compound; space group; case; functional; remark; highest phonon wavenumber at q = 0 (without LO–TO splitting) [1/cm]; experimental value
orthorhombic RhCu₅; Cmmm; shear strain of +1.8% between the [100] and [001] directions; DFT (r2SCAN); without LO-TO splitting; 258; -
orthorhombic Al₄CO₄; Cmc2₁; +1% equibiaxial strain in (001); DFT (r2SCAN); without LO-TO splitting; 907; -
K2NiF4-type Ca₂SiO₄; I4/mmm; +1% equibiaxial strain in (100); rigid-ion Morse (force field); without LO-TO splitting; 839; -
tetragonal Ti₃Mo₂Pt; P4/mmm; at 2 GPa; DFT (PBEsol); without LO-TO splitting; 302; -
monoclinic InAlTe₃; Cc; -; hybrid DFT (HSE06); without LO-TO splitting; 351; -
CuAl2-type FeGe₂; -; biaxially strained by +2.4% in the (110) plane, cell otherwise fixed; SevenNet-0 (machine-learned potential); without LO-TO splitting; 162; -
3R-CuAlO₂; -; -; DFT (PBEsol); without LO-TO splitting; 752; highest zone-centre phonon = 767 cm⁻¹ (delafossite, powder, Raman spectroscopy)
TiAg2; P6/mmm; -; EAM (force field); without LO-TO splitting; 178; -
tetragonal MgZn₃Te₄; P-4m2; -; DFT (PBEsol); without LO-TO splitting; 291; -
triclinic GaCl₂I; P-1; -; DFT-LDA; without LO-TO splitting; 418; -
PbSe2; I4/mcm; -; optB88-vdW; without LO-TO splitting; 248; -
SrCaYAgSe4; P2/m; -; DFT (PBEsol); without LO-TO splitting; 230; -
rhombohedral BeCd₂Zn₅Te₈; R3m; -; DFT (r2SCAN); without LO-TO splitting; 467; -
chalcopyrite AgAlSe₂; -; at 2 GPa; DFT (PBEsol); without LO-TO splitting; 365; -
trigonal Na₄Se₃S; P3m1; -; PBE0; without LO-TO splitting; 370; -
cubic Fe₃Al; Fm-3m; biaxially strained by +2% in the (001) plane, cell otherwise fixed; HSE12s; "doubtful: the cells may be in different spin or electronic states, so their differences needn't come from the stated change; without LO-TO splitting"; 308; -
rhombohedral ScAuS₂; R3m; -; DFT (r2SCAN); without LO-TO splitting; 394; -
trigonal PdInNiSn₂; P3m1; same cell size and shape as PdAuNiSn₂; SevenNet-0 (machine-learned potential); without LO-TO splitting; 178; -
hexagonal Ar; P6₃/mmc; at 3 GPa; HSE06+D3; without LO-TO splitting; 132; -
tetragonal Sr₂Li₃Al₄Si; P-4m2; -; DFT (PBEsol); without LO-TO splitting; 403; -
hexagonal Ti₂Se; P6₃/mmc; -3.6% equibiaxial strain in (0001); hybrid DFT (HSE06); without LO-TO splitting; 355; -
rhombohedral Ag₄SrAs₂; R-3m; -; DFT (r2SCAN); without LO-TO splitting; 157; -
trigonal Ga₂AlAs₃; P3m1; -; DFT (r2SCAN); without LO-TO splitting; 372; -
tetragonal SnPb₂CGe₂; I-4m2; shear strain of +3.6% between the [001] and [110] directions; MACE-MPA-0 (machine-learned potential); without LO-TO splitting; 349; -
tetragonal BaGaAlSe₄; P4/nbm; biaxially strained by +1.5% in the (001) plane, cell otherwise fixed; rVV10; without LO-TO splitting; 367; -
orthorhombic TiRh₂; Cmmm; -0.5% equibiaxial strain in (001); hybrid DFT (HSE06); without LO-TO splitting; 295; -
cubic LiCu₃TiSe₄; P-43m; -; hybrid DFT (HSE06); without LO-TO splitting; 347; -
tetragonal KAlSiO₄; I-4; +2.4% equibiaxial strain in (110); DFT (PBEsol); without LO-TO splitting; 994; -
tetragonal CoRuAg; I4mm; -; PET-OMat-S (machine-learned potential); without LO-TO splitting; 245; -
monoclinic SrZn₂PbTeSe₃; Pm; -; hybrid DFT (HSE06); without LO-TO splitting; 227; -
CaMg2Cu2; I4/mmm; -; hybrid DFT (HSE06); without LO-TO splitting; 278; -
cubic MgYAuCu; F-43m; -; DFT (PBEsol); without LO-TO splitting; 226; -